First-principles data

r2SCAN predicts that K2CrCl4 (P21/c) has an average volume per atom of 27.8 Å3/atom.
r2SCAN+U+rVV10 predicts that Fe3Cl7 (P1) has a formation energy per atom of -1.13 eV per atom.
r2SCAN+D4 gives SbBrO2F6 (P2/c) an average volume per atom of 14.9 Å3/atom. Experimentally, SbBrO2F6 (P2/c) has a volume of 15.33 Å³/atom (100 K, diffraction).
PBE predicts that 2H-barium cobaltite has a computed electronic band gap of 0.00 eV.
r2SCAN+U predicts that orthorhombic NbMoO$_{4}$ (Cmmm, No. 65) has a net magnetic moment μ of 0.00 μ_B/atom.
r2SCAN+D4 predicts that GeSbH4Cl3 (P1) has a mass per unit volume of 2.76 g/cm^3 and an energy relative to competing phases of 72 meV atom⁻¹.
r2SCAN+U gives K2MnVBr6 (P21/c) a mass per unit volume of 3.82 g/cm^3 and an energy relative to competing phases of 29 meV atom⁻¹.
r2SCAN gives cubic Mn$_{3}$IrC (Pm-3m, No. 221) a net magnetic moment μ of 0.00 μ_B/atom.